Calculated properties

orthorhombic Cs₂ZnTiS₄ (space group Fddd); HSEsol; theoretical least direct gap: 3.51 eV; theoretical band gap with spin-orbit coupling: 3.51 eV; density: 3.46 g/cm³; energy above competing phases: -5 meV/atom
orthorhombic PaVO₅ (space group Pbcm); r²SCAN; theoretical least direct gap: 1.95 eV
orthorhombic OsAs₄ (space group C222₁); HSE; theoretical least direct gap: 1.39 eV
monoclinic ordered Sc₀.₂₅In₀.₇₅N (space group Cm); HSE; theoretical least direct gap: 1.70 eV
Na4CuO3 (space group Cc); r2SCANh; theoretical least direct gap: 2.37 eV; density: 2.95 g/cm³; energy above competing phases: 27 meV/atom
monoclinic ZnBe₂Te₃ (space group Cc); HSE; theoretical least direct gap: 3.11 eV; density: 5.29 g/cm³; energy above competing phases: 14 meV/atom
triclinic CuZn₃InS₅ (space group P1); r2SCANh; theoretical least direct gap: 2.06 eV; theoretical band gap with spin-orbit coupling: 2.05 eV; density: 4.39 g/cm³; energy above competing phases: 10 meV/atom
cubic Mg₆TiO₈ (space group Fm3̄m); HSE; theoretical least direct gap: 5.51 eV
trigonal Sr₄Ta₂O₉ (space group P3̄c1); HSE; theoretical least direct gap: 5.79 eV; density: 6.21 g/cm³; energy above competing phases: 34 meV/atom
benitoite-type BaSi₄O₉; HSE; theoretical least direct gap: 6.40 eV
Ga2BiAs (space group I-42d); HSE06+D3; theoretical least direct gap: 0.15 eV; theoretical band gap with spin-orbit coupling: 0.00 eV; density: 6.81 g/cm³
monoclinic Pb₂O₃ (space group P2₁/c); HSE; theoretical least direct gap: 2.27 eV; density: 9.84 g/cm³; energy above competing phases: 28 meV/atom [measured: density 9.95 g/cm³ (monoclinic)]
tetragonal RbLiHgTe₂ (space group I4̄m2); r2SCAN+rVV10; theoretical least direct gap: 1.03 eV
orthorhombic KTiNbO₅ (space group Pnma); HSE; theoretical least direct gap: 4.60 eV; theoretical band gap with spin-orbit coupling: 4.47 eV [measured: band gap 3.6 eV (powder)]
cubic ordered GaSb₀.₂₅As₀.₇₅ (space group P4̄3m); HSE; theoretical least direct gap: 0.83 eV [measured: GaSb0.25As0.75 (alloy, F-43m): band gap 1.08 eV (film, 300 K, photoemission)]
Ca2AlNbO6 (space group P21/c); HSE; theoretical least direct gap: 5.25 eV; density: 4.46 g/cm³; energy above competing phases: -12 meV/atom
monoclinic SiC₂N₆H₁₂F₆ (space group C2/m); HSE; theoretical least direct gap: 6.76 eV
orthorhombic SnBr₂ (space group Pnma); HSE; theoretical least direct gap: 3.12 eV [measured: band gap 3.4 eV (powder, 300 K, diffuse reflectance)]
Cd2Ge3O8 (space group P4332); HSE; theoretical least direct gap: 3.65 eV
wolframite-type MgWO4 (space group P2/c); HSE; theoretical least direct gap: 4.94 eV; theoretical band gap with spin-orbit coupling: 4.86 eV [measured: band gap 4.06 eV (wolframite, direct, optical absorption), optical gap 4.17 eV (at an unstated temperature, by ultraviolet–visible spectroscopy, on a sample made by solid-state reaction)]
CuAu-type In₀.₅Ga₀.₅P; B3LYP; theoretical least direct gap: 1.66 eV; theoretical band gap with spin-orbit coupling: 1.62 eV; density: 4.29 g/cm³; energy above competing phases: 30 meV/atom [measured: In0.5Ga0.5P (alloy, F-43m): band gap 1.9 eV (298 K, direct, random alloy (disordered Ga/In)); In0.5Ga0.5P (alloy, F-43m): band gap 1.9 eV (295 K)]
rhombohedral Y₃ScO₆ (space group R3̄); r²SCAN; theoretical least direct gap: 5.20 eV
rhombohedral CdAl₄As₄Se (space group R3m); HSE; theoretical least direct gap: 2.34 eV; theoretical band gap with spin-orbit coupling: 2.13 eV; density: 4.16 g/cm³; energy above competing phases: 13 meV/atom
anatase-type ZrO₂; r2SCANh; theoretical least direct gap: 5.60 eV; theoretical band gap with spin-orbit coupling: 5.38 eV; density: 4.78 g/cm³; energy above competing phases: 48 meV/atom [measured: ZrO2 (monoclinic, P21/c): smallest direct gap 5.3 eV (electron energy loss spectroscopy); ZrO2 (phase not stated): band gap 5.8 eV (gate oxide), density 5.73 g/cm³ (given as specific gravity)]